Computed values

Crystal  Space group  experiment  Theory  Bulk modulus [GPa]
Cu₂CdIn₂Se₃S₂  Cm, #8  -  PET-OMAD-S (machine-learned potential)  62
defect chalcopyrite ZnGa2Se4  I-4  ZnGa2Se4 (defect stannite, I-42m): bulk modulus 47 GPa (powder, 300 K, high-pressure X-ray diffraction)  PET-OMAD-S (machine-learned potential)  41
dimagnesium germanide (Mg₂Ge)  P-62m, #189  Mg2Ge (Fm-3m): bulk modulus 54.6 GPa (single crystal, from measured single-crystal elastic constants)  DFT-PBEsol  56
LaY₃Co₄  Imm2, #44  -  MACE-MPA-0 (machine-learned potential)  81